First-principles data

Formula & Symmetry & Case & Functional & Result & measured \\
\hline
HgBiP & P3m1 & - & optB86b-vdW & theoretical bandgap 0.00 eV & - \\
Na$_2$Tl$_3$Bi & C2/m & - & r2SCAN+rVV10 & mean atomic volume 28.0 Å³/atom & - \\
Sc$_3$N$_2$S & P6$_3$/mmc & - & r2SCAN+rVV10 & modulus of rigidity (G) 127 GPa; elastic modulus (E) 305 GPa & - \\
Zr4CN3 & R-3m & (01-15) surface & DFT-r2SCAN & surface energy σ 1.95 J m⁻² & - \\
Ca$_2$Ag$_5$ (130) surface & Ibam & - & DFT-r2SCAN & surface energy σ 0.74 J m⁻² & - \\
In$_4$Sb$_3$As & P$\bar{4}$3m & - & r2SCAN+rVV10 & theoretical density 5.66 g/cm3; decomposition energy ΔE$_d$ (compound minus competing phases) 15 meV per atom; cohesion energy 2.98 eV per atom & - \\
NaNiIO6 & P312 & - & r2SCAN+U+rVV10 & E$_{form}$ -0.83 eV per atom & - \\
Ga$_5$As$_3$Te$_3$ & Pmm2 & - & rev-vdW-DF2 & theoretical density 5.37 g/cm3; decomposition energy ΔE$_d$ (compound minus competing phases) 12 meV per atom & - \\
Y$_8$P$_4$S$_3$ & C2/m & - & DFT-r2SCAN & theoretical density 4.43 g/cm3; decomposition energy ΔE$_d$ (compound minus competing phases) 18 meV per atom; cohesion energy 5.65 eV per atom; density of states at the Fermi level 0.43 per eV per atom & - \\
Ti$_3$VC$_4$ & Cmmm & - & isotropic Eliashberg theory in r2SCAN & T$_c$ from the isotropic Eliashberg equations using r2SCAN with any SOC correction applied 2.7 K & - \\
Mg$_3$Zn$_2$Ga$_3$ & Cmcm & - & Meep, on r2SCAN & WGP ER (λ = 365 nm) 30.2 dB; 365 nm transmittance as a wire-grid polarizer 79 % & - \\
magnesium germanium nitride & I$\bar{4}$2d & - & r2SCAN+rVV10 & theoretical bandgap 3.18 eV & MgGeN2 (Pna21): band gap 4.28 eV (film, optical transmittance) \\